Ta2O5 in Cmmm (started as P2/m) was studied in HSE06@PBE, where its calculated smallest direct gap equals 4.594 eV. As measured, Ta2O5 (Amm2) has a band gap of 4.0 eV (powder, diffuse reflectance).
Sc2InN3 in P-3m1 ((0001) in-plane biaxial strain of +1%) was studied in GW (G0W0 from PBE), where its calculated smallest direct gap equals 3.235 eV.
Ge3SSeTe in Cm was studied in GLLB-SC, where its calculated smallest direct gap equals 1.064 eV.
Na2TiWO6 in R3 was studied in GLLB-SC, where its calculated smallest direct gap equals 4.109 eV.
Within HSE06, zinc-blende SiGe in F-43m (+1.5% biaxial strain in the (001) plane) is found to have a calculated smallest direct gap of 1.843 eV.
Within PBE+D3(BJ), AuCuBr2 in P-4m2 is found to have a calculated smallest direct gap of 0.280 eV.
ScBiAl2O6 in R3 (+0.8% uniaxial strain parallel to [0001]) was studied in mBJ, where its calculated smallest direct gap equals 4.056 eV.
Within PBE, Cd4Se2STe in Pmm2 (+3% [100] uniaxial strain, lateral dimensions fixed) is found to have a calculated smallest direct gap of 0.371 eV.
BaPbO2 in Pma2 was studied in HSE06@PBE, where its calculated smallest direct gap equals 2.552 eV.
Within LAK, CdZnSe2 in P3m1 is found to have a calculated smallest direct gap of 1.692 eV. As measured, CdZnSe2 (alloy, F-43m) has a band gap of 2.1 eV (experimental value quoted from Adachi's 2009 compilation).
Within HSE06@PBE, orthorhombic mercury monoxide (applied [001]–[100] shear of +2.25%) is found to have a calculated smallest direct gap of 2.709 eV.
Within HSE06, HfGe3O8 in Amm2 is found to have a calculated smallest direct gap of 3.635 eV.
Within PBE, chalcopyrite silver aluminium diselenide ((110) in-plane biaxial strain of -3%) is found to have a calculated smallest direct gap of 1.194 eV. In the lab, unstrained AgAlSe2 (I-42d) shows a band gap of 2.55 eV.
Within r2SCAN, Ge2Sc2Se5 in P-3m1 is found to have a calculated smallest direct gap of 0.971 eV.
YScInN3 in P3m1 (-2% uniaxial strain along [0001]) was studied in PBEsol, where its calculated smallest direct gap equals 2.015 eV.
K2Te in Fm-3m (+1.8% shear strain between [001] and [110]) was studied in HSE06@PBE, where its calculated smallest direct gap equals 2.827 eV.